[hybrid DFT (HSE06)] Zn2RuLa3 (P4/mmm, No. 123): average volume per atom = 25.5 Å3/atom
[DFT (r2SCAN)] GaZnHfMg (Pmmm, No. 47), ε_biax = +2.25% in the (010) plane: average volume per atom = 17.8 Å3/atom
[r2SCAN+rVV10] scandium antimonide (P6_3/mmc, No. 194): average volume per atom = 25.8 Å3/atom; vs lab value: ScSb (Fm-3m): volume 24.87 Å³/atom (diffraction)
[DFT-LDA] CdZn3SSeTe2 (Cm, No. 8): average volume per atom = 25.0 Å3/atom